First-principles data

compound & space group & case & method & result & experimental value \\
\hline
Ti₂ZrHfSe₈ & P2/m & P on the Se site (P(Se)) (site 3 of 4), sublattice concentration 1/16 & PBE+D3(BJ) & lattice constant a 6.226 Å; lattice constant b 3.593 Å; lattice constant c 11.79 Å; mean distance from the doped site to its 3 nearest neighbours 2.548 Å; change in volume per atom -1.629 % & - \\
CoMnSi & Pnma & (001) slab, 6.8 Å thick film & PBEsol & density of states within about 0.2 eV of the Fermi level 0.875 states/eV per atom; spin polarisation near the Fermi level -55.65 %; largest spin moment on one atom 3.255 μB & - \\
HfTaNbC3 & I4mm & Mo substituting for Nb, 1 in 5 & PBEsol & density of states within about 0.4 eV of the Fermi level 0.316 states/eV per atom & - \\
MoWSe₄ & Pmmn & - & PBE+D3(BJ) & calculated band gap 0.8 eV & Mo0.5W0.5Se2 (monolayer, P63/mmc): optical gap 1.65 eV (monolayer, 12 K, photoluminescence) \\